Simulation summary

r2SCAN gives ReAlSi (P4/mmm) a computed Eg of 0.00 eV. r²SCAN+rVV10 gives YbMgNi4 (F-43m) an average volume per atom of 13.6 Å3/atom. r2SCAN predicts that BaGaSnH (P3m1) has an E_f of -0.62 eV per atom. PBE segregation energy in McLean's isotherm gives 30 nm-grained copper with Σ5(310) coincidence site lattice boundaries and an addition of 0.42% zirconium a residual solute concentration in the matrix of 0.037 at%. r²SCAN+rVV10 gives the (110) facet of BaPt (Pm-3m) a surface energy per unit area of 0.74 J/m2. PBE with harmonic solubility and trapping predicts that H in Pd (8 ppm vacancies, 125°C) has a log10 of the apparent Sieverts' law constant in mol/(m³ Pa^0.5) of 2.05. r2SCAN gives D023 ZrAl3 (I4/mmm) an average volume per atom of 17.2 Å3/atom. Measurements on ZrAl3 (I4/mmm) find a volume of 17.34 Å³/atom (diffraction). r2SCAN predicts that ThRu2 (Fd-3m) has an E_f of -0.30 eV per atom. As measured, it has a formation enthalpy of -0.299 eV per atom (give or take 0.017, by direct synthesis calorimetry). r²SCAN+rVV10 gives Ra2ZnBi2 (Ibam) a density of 7.80 g/cm³, an energy above the convex hull of competing phases of -39 meV atom⁻¹ and an E_coh of 2.86 eV per atom. learned potential, on a structure that it relaxed and DFT didn't predicts that the (11-21) facet of YCuIn (P-62m) has a N adsorption energy from a machine-learned potential (geometry optimized with that potential, not DFT) of -1.85 eV. r²SCAN+rVV10 gives LiBa2TcO6 (Fm-3m) an E_f of -2.47 eV per atom. PBEsol predicts that HfO2: monoclinic HfO2 with 1 Ag, 2 N and 1 H added, and 3 O removed, structure fe21e2 has an E − E_start of -0.41 eV. vdW-DF3-opt2 predicts that BaGeO3 (R-3) has an average volume per atom of 14.2 Å3/atom. PBE-D3 gives Zn-ZIF with F at the 2-, 4- and 5-positions of the linker a refractive index of 1.295, a static dielectric constant (k value) of 1.97 and a density of 1.26 g/cm³. r2SCAN predicts that Gd2RuPd (Amm2) has a density of 10.00 g/cm³, an energy above the convex hull of competing phases of 93 meV atom⁻¹, an E_coh of 5.10 eV per atom and a total DOS at the Fermi energy of 0.39 per eV per atom. r2SCAN gives the (011) facet of RhPtGe (Pnma) a surface energy per unit area of 1.59 J/m2. r2SCAN gives LaYAl2O6 (P2_1/c) a net spin moment of 0.00 μB per atom. r2SCAN predicts that KGe2N3 (Cmc2_1) (remark: without LO-TO splitting) has a highest phonon wavenumber at q = 0 (without LO–TO splitting) of 987 cm-1. r2SCAN gives KLi5Nb6O12 (P-6m2) a density of 5.68 g/cm³, an energy above the convex hull of competing phases of 9 meV atom⁻¹ and an E_coh of 5.95 eV per atom. r²SCAN+rVV10 predicts that PdInCl7 (P-1) (spin-paired calculation) has an average volume per atom of 25.0 Å3/atom. r2SCAN predicts that Mg2Ni6B (Fm-3m) has an E_f of -0.23 eV per atom. r²SCAN hyperfine tensors in a cluster-correlation expansion gives the singly negative NV centre in zinc-blende SiC with back-site tin and a nuclear spin bath of 1.9% ¹³C and 2.7% ²⁹Si a Ramsey coherence time T2* of 0.608 µs and a spin-echo coherence time of 1.57 ms. r2SCAN gives Ba3Gd4O9 (R3) a density of 6.94 g/cm³, an energy above the convex hull of competing phases of 33 meV atom⁻¹ and an E_coh of 6.34 eV per atom. r2SCAN predicts that PbSbO2Cl (Cmcm) has an electron effective mass of 0.33 mₑ.